{"compound": "orthorhombic CBrN", "space_group": "Pmmn", "method": "HLE17", "remark": "doubtful", "reciprocal of the direction-averaged inverse hole effective mass [m_0]": 2.720}
{"compound": "monoclinic TaNb2SiGe5", "space_group": "C2", "system": "biaxial ε∥ = -1.2%, (001) plane", "method": "PBEsol", "elastic strain energy [meV per atom]": 5.423, "average of the two in-plane principal stresses (tension taken as positive) [GPa]": -4.749}
{"compound": "SrAl2O4", "space_group": "P21", "system": "-1.5% biaxial strain in the (010) plane, other dimensions held", "measured": "unstrained SrAl2O4 (P21): refractive index 1.649 (at 589 nm, least principal value)", "method": "r2SCAN", "photon energy at which the absorption coefficient reaches 10 μm⁻¹ [eV]": 6.521, "power reflection coefficient at 589 nm [%]": 6.426, "n(589 nm)": 1.679, "imaginary part of the refractive index at 589 nm": 0.000, "n(193 nm)": 2.003, "imaginary part of the refractive index at 193 nm": 0.133}
{"compound": "FeCoMnNi", "space_group": "P2/m", "method": "PBEsol", "remark": "not the ground state", "mean distance between the manganese site and the 12 closest atoms [Å]": 2.446}
{"compound": "orthorhombic MnCr3", "space_group": "Cmcm", "system": "same cell size and shape as Cr3Ru", "method": "PBEsol", "⟨dNN⟩ [Å]": 2.472, "mean distance between the manganese site and the 14 closest atoms [Å]": 2.652}
{"compound": "orthorhombic WSnS4", "space_group": "Pmma", "method": "PET-OMat-S (machine-learned potential)", "remark": "doubtful: the cells may differ in a second way, such as a distortion that only some of them made, so their differences needn't come from the stated change", "ΔHf [eV per atom]": -0.29}
{"compound": "monoclinic Pt2NbSe3Te3", "space_group": "Cm", "method": "PET-OMat-S (machine-learned potential)", "remark": "doubtful: it includes the strain energy of another functional's geometry", "ΔHf [eV per atom]": -0.40}
{"compound": "rhombohedral SnCuNa2Cl6", "space_group": "R3", "method": "HSE06", "calculated energy gap [eV]": 0.00}
{"compound": "hexagonal InCu6Pt", "space_group": "P-6m2", "method": "TPSS", "remark": "doubtful: it includes the strain energy of another functional's geometry", "ΔHf [eV per atom]": -0.06}
{"compound": "monoclinic NbRbCl6", "space_group": "C2/m", "method": "HSE06", "calculated direct gap Eg,dir [eV]": 3.453, "reciprocal of the direction-averaged inverse hole effective mass [m_0]": 2.027}
{"compound": "hexagonal Ta2Ba4O9", "space_group": "P6_3/m", "system": "pressure: 4 GPa", "measured": "Ta2Ba4O9 (P63/m) at ambient pressure: volume 17.83 Å³/atom (diffraction)", "method": "MACE-MPA-0+D3(BJ) (machine-learned potential)", "volume [Å3/atom]": 17.2}
{"compound": "UNi4In", "space_group": "F-43m", "method": "r2SCAN", "calculated energy gap [eV]": 0.00}